Computed values

We ran r²SCAN on NiCaSi (space group Pnma) (ISPIN = 1) and found that its ρ$_{calc}$ is 4.15 g/cm³, its cohesive energy of the solid is 4.31 eV per atom and its D(E$_F$) is 0.58 per eV per atom. When S$_3$Cl (space group C2) is calculated with r²SCAN+D4, the formation energy is -0.11 eV per atom. We ran r²SCAN on Li2UPt2 (space group I4/mmm) and found that its ρ$_{calc}$ is 12.29 g/cm³, its decomposition energy (negative if stable) is 53 meV atom⁻¹, its cohesive energy of the solid is 4.62 eV per atom and its D(E$_F$) is 0.65 per eV per atom. When Tc(SeO3)2 (space group Pa-3) is calculated with r²SCAN, the calculated band gap is 1.48 eV. When Li3CaF5 (space group Cmcm) is calculated with r²SCAN, the cell volume per atom is 10.0 Å^3/atom. When MgMoN2 (space group P63/mmc) is calculated with r²SCAN, the formation energy is -1.07 eV per atom. When Co$_3$Li$_2$TeO$_8$ (space group C2/m) is calculated with r²SCAN+U, the magnetization M is 0.21 μB per atom. We ran r²SCAN on FeNaF$_4$ (space group R-3) and found that its cell volume per atom is 13.1 Å^3/atom. In the lab, FeNaF4 (P21/c) shows a volume of 12.99 Å³/atom (diffraction).